DFT results

Compound & Space group & System & Method & Remark & Result & experimental value \\
\hline
2H-MoTe₂ & P6₃/mmc & - & rVV10 & - & volume 27 Å³/atom & volume 24.96 Å³/atom (diffraction) \\
Ga₃AsN₂ & Cmc2₁ & - & r2SCAN meta-GGA & - & mean distance from As to its 4 nearest neighbours 2.406 Å & - \\
TiTa3C2 & P3m1 & - & r2SCAN meta-GGA & - & resistivity times mean free path, ρλ (along c) 12.01 10⁻¹⁶ Ω m² & - \\
Sc₂SeP & R3m & - & HSE06 hybrid DFT & - & computed band gap 0.0 eV & - \\
H4SnNBr3 & R3 & - & DFT (PBEsol) & - & bulk modulus 15 GPa & - \\
CaPdZn & Imma & - & r2SCAN meta-GGA & - & density of states within about 0.2 eV of the Fermi level 0.507 states/eV per atom; Drude plasma energy (mean over directions) 5.009 eV; resistivity times mean free path, ρλ (mean over directions) 12.40 10⁻¹⁶ Ω m² & - \\
Ga₅AlN₆ & Cmmm & ε_biax = +1% in the (001) plane & r2SCAN meta-GGA & - & longest distance from Al to its first shell of neighbours 2.116 Å; strain normal to the (001) plane -0.936 % & - \\
Ga2SeS & R3m & - & HSE06+D3(BJ) & without LO-TO splitting & highest zone-center phonon 359 cm-1 & GaSe0.5S0.5 (alloy, layered hexagonal, P63/mmc): highest zone-centre phonon 340 cm⁻¹ (Raman spectroscopy) \\
SrCaIr₂Fe₂Ge₄ & C222 & - & optB86b-vdW & - & computed band gap 0.0 eV & - \\
ZrTe₂S & P2₁/m & - & SCAN+rVV10 & - & volume 26 Å³/atom & - \\
Sr3AuN & Pm-3m & - & HSE06 hybrid DFT & - & bulk modulus 43 GPa & - \\
In₂Ga₅N₇ & I4̄m2 & - & PET-OMAD-S (machine-learned potential) & - & formation energy -0.4 eV/atom & - \\
HgGeS & P3m1 & - & optB86b-vdW & - & elastic constant C33 24.14 GPa; elastic constant C44 1.64 GPa; Poisson's ratio (Hill average) 0.371 & - \\
Cd₄ZnO₅ & I4 & - & HSE06 hybrid DFT & - & density 7.950 g/cm³; mean distance to the nearest neighbour 2.207 Å; lattice constant a 7.285 Å; lattice constant c 4.683 Å; mean distance from the Cd site to its 6 nearest neighbours 2.343 Å & - \\
FrRbAg₂Te₂ & P3̄m1 & - & r2SCAN meta-GGA & - & hole mass (harmonic mean over directions) 0.180 m_e & - \\
Mg2Sc2Zr & I4/mmm & - & SevenNet-l3i5 (machine-learned potential) & doubtful: it relaxed to a cell whose proportions differ from the given one's by over 8% & elastic constant C44 25.99 GPa; Poisson's ratio (Hill average) 0.323; longitudinal speed of sound in a polycrystal 4.738 km/s; transverse speed of sound in a polycrystal 2.422 km/s; elastic Debye temperature 278.7 K & - \\
BaCu₂SiS₄ & I4̄2m & in the unit cell of SrCu₂SiS₄ & DFT (PBEsol) & doubtful & mean electronic relative permittivity 7.764; long-wavelength refractive index (mean over directions) 2.786 & - \\
β-GaSe & P63/mmc & started as P63/mmc & rev-vdW-DF2 & - & formation energy -0.6 eV/atom & GaSe (phase not stated): formation enthalpy -158.99 kJ/mol (298 K) \\
MgIr₂ & Fd3̄m & - & r²SCAN+SOC & - & volume 16 Å³/atom & MgIr2 (P63/mmc): volume 16.17 Å³/atom (diffraction) \\
Cs2TiIBr4Cl & I4mm & - & PET-OMAD-S+D3(BJ) (machine-learned potential) & - & shear modulus (Hill average) 9.74 GPa; Young's modulus (Hill average) 24.57 GPa; highest zone-centre vibration of the computed cell 316.3 cm⁻¹; energy of mixing from Cs2TiBr4Cl2 and Cs2TiI2Br4 in the I4/mmm structure 6.306 meV/atom; Poisson's ratio (Hill average) 0.261; longitudinal speed of sound in a polycrystal 2.528 km/s & - \\
Mg₃Sc₂Ru & P4/mmm & - & LAK & - & density of states within about 0.2 eV of the Fermi level 0.392 states/eV per atom & - \\
GaIn₃As₂PSb & Pm & - & PET-OMat-S (machine-learned potential) & - & bulk modulus 47 GPa & - \\
Ti₄C₃ & Cmmm & - & vdW-DF2 & doubtful: it includes the strain energy of another functional's geometry & formation energy -0.8 eV/atom & - \\
CuAl₇ & C2/m & - & DFT (PBEsol) & - & resistivity at 300 K 6 μΩ cm & - \\